Calculated properties

When ordered In₀.₅Ga₁.₅BAs₃ (space group P3m1, trigonal) is calculated with PET-OMAD-S (machine-learned potential), the modulus of rigidity (Hill average) is 39.91 GPa, the Young's modulus E in the Hill approximation is 101.4 GPa, the C11 is 121.1 GPa, the C12 is 47.88 GPa, the C13 is 37.36 GPa and the C33 is 183.7 GPa.
When BeCl₂ (space group P3̄m1, trigonal) is calculated with PET-OMAD-S+D3(BJ) (machine-learned potential), the modulus of rigidity (Hill average) is 16.03 GPa, the Young's modulus E in the Hill approximation is 41.48 GPa, the ΔE relative to Ibam is 178.8 meV/atom and the isotropic Poisson ratio (VRH) is 0.294.
When antifluorite Mg₂Ge (with the lattice vectors of Mg₂Si) is calculated with DFT (r2SCAN), the modulus of rigidity (Hill average) is 51.10 GPa, the Young's modulus E in the Hill approximation is 119.4 GPa, the C44 is 50.37 GPa, the transverse sound velocity vt of the polycrystalline aggregate is 4.020 km/s and the ΘD (elastic) is 475.6 K. In the lab, unstrained Mg2Ge (Fm-3m) shows a shear modulus of 46.8 GPa (Voigt average from measured stiffnesses), a C44 of 47 GPa (single crystal, 298 K, adiabatic) and a Debye temperature of 488 K (calorimetric, specific heat).
When Ti3VSi8 (space group Amm2) is calculated with PET-OMat-S (machine-learned potential), the modulus of rigidity (Hill average) is 91.43 GPa, the Young's modulus E in the Hill approximation is 224.0 GPa, the isotropic Poisson ratio (VRH) is 0.225, the polycrystalline longitudinal sound velocity is 7.897 km/s, the transverse sound velocity vt of the polycrystalline aggregate is 4.706 km/s and the ΘD (elastic) is 642.7 K.
We ran PET-OMat-S (machine-learned potential) on ThPtPb (space group P-62m) and found that its modulus of rigidity (Hill average) is 35.95 GPa, its Young's modulus E in the Hill approximation is 96.97 GPa, its C11 is 157.0 GPa, its C12 is 80.06 GPa, its C13 is 84.14 GPa and its C33 is 151.1 GPa.
When ordered Ba₀.₅Sr₀.₅ZnGe (space group P6̄m2, hexagonal) is calculated with MACE-MPA-0 (machine-learned potential), the modulus of rigidity (Hill average) is 26.59 GPa, the Young's modulus E in the Hill approximation is 66.14 GPa, the C11 is 91.58 GPa, the C12 is 30.15 GPa, the C13 is 21.96 GPa and the C33 is 63.66 GPa.
When ordered Sc₀.₇₅Al₀.₂₅N (space group Pm3̄m, cubic) is calculated with SevenNet-0 (machine-learned potential), the modulus of rigidity (Hill average) is 121.8 GPa, the Young's modulus E in the Hill approximation is 307.3 GPa, the C11 is 379.3 GPa, the C12 is 132.3 GPa and the C44 is 120.7 GPa.
We ran SevenNet-0 (machine-learned potential) on AlLaO₃ (space group Imma, orthorhombic) and found that its modulus of rigidity (Hill average) is 88.70 GPa and its Young's modulus E in the Hill approximation is 227.8 GPa.
When CeNO₄ (space group Cmcm, orthorhombic) is calculated with MACE-MPA-0 (machine-learned potential), the modulus of rigidity (Hill average) is 19.42 GPa, the Young's modulus E in the Hill approximation is 51.37 GPa, the isotropic Poisson ratio (VRH) is 0.323, the polycrystalline longitudinal sound velocity is 4.609 km/s, the transverse sound velocity vt of the polycrystalline aggregate is 2.357 km/s and the ΘD (elastic) is 304.1 K.
We ran SevenNet-0+D3(BJ) (machine-learned potential) on HfMg₂SiO₆ (space group R3, rhombohedral) and found that its modulus of rigidity (Hill average) is 86.78 GPa, its Young's modulus E in the Hill approximation is 220.5 GPa, its C11 is 334.9 GPa, its C12 is 145.9 GPa, its C13 is 79.10 GPa and its C33 is 217.6 GPa.
When Ti₂Si₃C₅ (space group R3m, rhombohedral) is calculated with MACE-MPA-0 (machine-learned potential), the modulus of rigidity (Hill average) is 79.90 GPa, the Young's modulus E in the Hill approximation is 209.6 GPa, the C11 is 338.1 GPa, the C12 is 137.3 GPa, the C13 is 103.0 GPa and the C33 is 314.0 GPa.
When HgS2 (space group Pa-3) is calculated with PET-MAD-S 1.6 (machine-learned potential) (remark: doubtful: the cell is unstable against strain in DFT), the modulus of rigidity (Hill average) is 5.94 GPa, the Young's modulus E in the Hill approximation is 17.14 GPa, the C11 is 51.15 GPa, the C12 is 49.44 GPa, the C44 is 15.93 GPa and the isotropic Poisson ratio (VRH) is 0.443.